BiIn (P4/nmm), +2.4% biaxial strain in (110), no Poisson relaxation by HSE12 (remark: doubtful: the k-mesh, or the interpolation on it, may be too coarse) → DOS within ~0.2 eV of E$_F$ 0.111 states/eV per atom
Fe$_4$STe$_3$ (P4mm), +4.5% biaxial strain in (001), no Poisson relaxation by rev-vdW-DF2 → DOS within ~0.2 eV of E$_F$ 0.809 states/eV per atom, spin polarization near the Fermi level 14.30 %, maximum atom-resolved spin moment 1.948 μ_B, MCA energy (positive for easy-axis anisotropy) 0.032 meV per atom, MCA energy density (+ easy axis, − easy plane) 0.236 MJ/m³, local orbital moment on the most magnetic species 0.050 μ_B
BiMnRb (P4/nmm) by rMS-RPBEl (remark: not the ground state) → DOS within ~0.2 eV of E$_F$ 0.401 states/eV per atom, spin polarization near the Fermi level -72.32 %, maximum atom-resolved spin moment 4.390 μ_B; vs experiment: ordered moment = 4.24 μB (for Mn, at 4.2 K, by neutron diffraction, on a powder)
Co$_3$RuGeSi$_3$ (R3) by DFT (PBEsol) → DOS within ~0.2 eV of E$_F$ 0.609 states/eV per atom, spin polarization near the Fermi level -41.58 %, maximum atom-resolved spin moment 0.276 μ_B